First-principles data

SbAlO2S (P4mm)
functional: HSE06 hybrid DFT
mean atomic volume: 15 Å3/atom

CsRbLi2HfSe4 (P2)
functional: r2SCAN meta-GGA
average high-frequency dielectric constant: 3.704
mean long-wavelength refractive index: 1.925

AgAuSn (I4mm)
functional: DFT (PBEsol)
formation energy from the elements: -0.1 eV/atom

Ta2Ni4Al3Ga3 (I4/mmm)
functional: MACE-MPA-0 (machine-learned potential)
mean atomic volume: 14 Å3/atom

Ir2PtCu2Al3 (Cmm2)
functional: DFT (PBEsol)
θ_D from the mean sound velocity: 327.7 K

B1 BaTe
functional: PET-OMAD-S (machine-learned potential)
mean atomic volume: 42 Å3/atom
expt.: volume 42.62 Å³/atom (diffraction)

ordered Hf1.5Zr0.5In (P-3m1)
functional: r2SCAN meta-GGA
mean atomic volume: 22 Å3/atom

NiGe (P4/nmm)
functional: BLYP
DOS near E_F (about ±0.2 eV): 0.393 states/eV per atom
average electron speed at the Fermi level: 5.185 10⁵ m/s

GaSF (R3m), P = 8 GPa
functional: CHGNet 0.3.0+D3(BJ) (machine-learned potential)
mean atomic volume: 17 Å3/atom

V2Pt3 (I4/mmm)
functional: optB86b-vdW
mean atomic volume: 14 Å3/atom

Sn2GePb5 (Pm), +1.5% biaxial strain in the (001) plane
functional: HSE03
mean atomic volume: 39 Å3/atom

Ba2Au (Fm-3m)
functional: DFT (PBEsol)
lowest zone-center optical phonon frequency (negative if imaginary): 74.70 1/cm

MgGa2SiAs4 (I-42m)
functional: DFT (PBEsol)
remark: without LO-TO splitting
highest-frequency Γ mode without LO–TO splitting: 379 1/cm

MgZn4S3Se2 (R3m)
functional: DFT-LDA
mean atomic volume: 21 Å3/atom

8H-ZnS (P63mc), -3.6% biaxial (10-10) strain at constant perpendicular cell length
functional: r2SCAN meta-GGA
lowest zone-center optical phonon frequency (negative if imaginary): 31.45 1/cm

AsTe2 (C2/m)
functional: r²SCAN+D3(BJ)
DOS near E_F (about ±0.2 eV): 0.359 states/eV per atom